DFT results

Task: estimate the r2SCAN result for RuPtAl2 (P4/mmm).
Answer: EFG V_zz (Ru) 0.83 ×10²¹ V/m², absolute value of the nuclear quadrupole coupling constant of ruthenium 9.26 MHz, highest-frequency Ru NQR line 2.78 MHz, EFG V_zz (Pt) 21.5 ×10²¹ V/m² and η_Q(Pt) 0.00

Task: estimate the r²SCAN+rVV10 result for Cu3VSe4(110) deposited on Ca2SnO4(010).
Answer: interface separation energy 0.91 J m⁻² and interface dipole 2.77 eV

Q: What does r2SCAN give for CsAuSiH6 (P1)?
A: The absolute value of the nuclear quadrupole coupling constant of gold is 1326 MHz and the highest-frequency Au NQR line is 663 MHz.

Q: What does r²SCAN+rVV10 give for PrAuBi2 (P4/nmm)?
A: The EFG V_zz (Au) is -3.34 ×10²¹ V/m², the η_Q(Au) is 0.00, the absolute value of the nuclear quadrupole coupling constant of gold is 44.1 MHz and the highest-frequency Au NQR line is 22.1 MHz.

Q: What does r²SCAN+rVV10 shifted to the HSE06 gap give for (NO2)RhF6 (P2/m)?
A: The 589 nm absorption coefficient due to k-conserving transitions is 2.2 per μm.

Q: What does HSE06 + spin-orbit coupling give for mobile holes (h⁺) in Ba3Ga4O9 (P-1) (remark: The holes are so heavy that they may hop rather than move in bands, which the calculation assumes)?
A: The maximum S²σ/τ at 300 K is 4.6 ×10¹⁰ W/(m K² s), the maximum S²σ/τ at 600 K is 5.8 ×10¹⁰ W/(m K² s) and the maximum S²σ/τ at 900 K is 6.2 ×10¹⁰ W/(m K² s).

Q: What does r2SCAN give for LiSr8 (I4/mmm)?
A: The density of states at the Fermi level is 0.74 per eV per atom and the bare Sommerfeld coefficient is 15.66 mJ/(mol K²).

Task: estimate the r2SCAN result for YPtZn4 (Cmcm).
Answer: EFG V_zz (Pt) -17.7 ×10²¹ V/m² and η_Q(Pt) 0.30

Task: estimate the r²SCAN+U result for WOF3 (P212121).
Answer: square root of the per-axis mean-square displacement (MSD) of W at 298 K 0.077 angstrom, square root of the per-axis mean-square displacement (MSD) of O at 298 K 0.098 angstrom and square root of the per-axis mean-square displacement (MSD) of F at 298 K 0.120 angstrom

Task: estimate the r2SCAN result for Ba2AuIn3 (Cm).
Answer: EFG V_zz (Au) 19.9 ×10²¹ V/m², η_Q(Au) 0.07, absolute value of the nuclear quadrupole coupling constant of gold 263 MHz and highest-frequency Au NQR line 131 MHz

Q: What does r2SCAN give for LiHSeO3 (P212121) (at 300 K)?
A: The phonon frequency below which 50% of the heat is carried for a grain size of 100 nm is 54 cm-1 and the phonon frequency below which 90% of the heat is carried for a grain size of 100 nm is 257 cm-1.

Q: What does HSE06 give for Ag on La's site in amorphous La2O3 (mean over sites) (remark: this method missed its lab check; a learned potential made the glass)?
A: The vertical transition level (-1 → -2) relative to the valence band maximum is 2.88 eV, the vertical (Franck–Condon) -1 → -2 transition level below the CBM is 1.90 eV, the vertical transition level (-2 → -1) relative to the valence band maximum is 0.34 eV and the vertical (Franck–Condon) -2 → -1 transition level below the CBM is 4.43 eV.

Task: estimate the r²SCAN+rVV10 result for Fe(SO4)2 (P-1).
Answer: energy above the ground-state hull 79 meV atom⁻¹, E_coh 4.41 eV/atom and D_calc 3.13 g/cm³

Task: estimate the r²SCAN + spin-orbit coupling result for Ta3MnGa2C2 (P3m1).
Answer: magnetic anisotropy energy density 0.40 MJ/m³, magnetic anisotropy energy (MAE) 0.27 meV per magnetic atom, μ₀H_a 3.2 T, κ (magnetic hardness) 2.24 and BH_max limit 20 kJ/m³

Q: What does r²SCAN + spin-orbit coupling give for MgNi14Ir (Amm2)?
A: The magnetic anisotropy energy density is 0.45 MJ/m³, the magnetic anisotropy energy (MAE) is 0.033 meV per magnetic atom, the μ₀H_a is 1.7 T, the κ (magnetic hardness) is 1.14 and the BH_max limit is 87 kJ/m³.

Q: What does r²SCAN + spin-orbit coupling give for V3Fe2Ga2 (R-3m)?
A: The orbital contribution to the Fe magnetic moment with spins oriented along the c axis is 0.037 Bohr magnetons and the orbital moment μ_L of Fe for spins parallel to the a axis is 0.045 Bohr magnetons.

Q: What does r²SCAN+rVV10 shifted to the HSE06 gap give for C10H16Cl5Cu3N4Se2 (C2/c)?
A: The n at 589 nm is 1.70.

Task: estimate the r²SCAN+rVV10 result for the KBr(001)–Ta(110) interface.
Answer: interfacial separation 3.04 angstrom

Q: What does r²SCAN + spin-orbit coupling give for Cr2Pd6Pt (Fmmm)?
A: The μ_orb of Cr (spins ∥ b) is 0.027 Bohr magnetons and the orbital moment μ_L of Cr for spins parallel to the a axis is 0.044 Bohr magnetons.

Task: estimate the r2SCAN result for the 197Au Mössbauer spectrum of Ca2AuIn7 (P-4m2).
Answer: Au Mössbauer ΔE_Q -1.31 mm/s, EFG V_zz (Au) -12.3 ×10²¹ V/m² and η_Q(Au) 0.00

Q: What does r²SCAN+U+rVV10 give for V6O5F19 (P1)?
A: The energy above the ground-state hull is 27 meV atom⁻¹.

Q: What does r2SCAN give for WIrPt (Imm2)?
A: The EFG V_zz (Pt) is -7.85 ×10²¹ V/m² and the η_Q(Pt) is 0.42.

Q: What does HSE06 + spin-orbit coupling give for electrons in Sr3(BO3)As (P63/mmc)?
A: The thermopower at 300 K for a doping level of 1e+21 cm⁻³ is -45 μV K⁻¹.

Q: What does r²SCAN+rVV10 give for ReOF3 (P4_2/mnm)?
A: The visible light transmittance of a 10 nm film is 83 %.

Q: What does r2SCAN give for LaAu3In7 (R-3c)?
A: The absolute value of the nuclear quadrupole coupling constant of gold is 120 MHz and the highest-frequency Au NQR line is 61.7 MHz.

Task: estimate the r²SCAN+U result for monoclinic titanium monoxide (C2/m).
Answer: formation enthalpy -2.60 eV/atom
Measurements on it find a formation enthalpy of -542.6 kJ/mol (298 K, Kubaschewski thermochemical tables).

Task: estimate the r²SCAN+rVV10 shifted to the HSE06 gap result for FrAt2 (C2/m).
Answer: 589 nm absorption coefficient due to k-conserving transitions 30 per μm

Task: estimate the r²SCAN+rVV10 result for TaN(10-10) (P-62m) deposited on Cu2CdGeSe4(103).
Answer: shortest nearest-neighbour distance across the interface 1.89 angstrom and interface dipole -0.15 eV

Task: estimate the r²SCAN + spin-orbit coupling result for MnH2Cl2 (C2/m).
Answer: μ_orb of Mn (spins ∥ b) 0.004 Bohr magnetons and orbital moment μ_L of Mn for spins parallel to the a axis 0.004 Bohr magnetons

Q: What does r²SCAN + spin-orbit coupling give for negative charge carriers (e⁻) in 6H-cadmium iodide (P3m1)?
A: The maximum S²σ/τ at 300 K is 9.4 ×10¹⁰ W/(m K² s), the maximum S²σ/τ at 600 K is 26 ×10¹⁰ W/(m K² s) and the maximum S²σ/τ at 900 K is 46 ×10¹⁰ W/(m K² s).

Task: estimate the r²SCAN+rVV10 result for Ba2Ag3AuBi4 (P-4m2).
Answer: EFG V_zz (Au) -2.37 ×10²¹ V/m² and η_Q(Au) 0.00

Task: estimate the r2SCAN result for the 193Ir nuclear gamma resonance (NGR) spectrum of Rh2IrInB (P4/mmm).
Answer: Ir Mössbauer ΔE_Q -3.58 mm/s, EFG V_zz (Ir) -23.2 ×10²¹ V/m² and η_Q(Ir) 0.00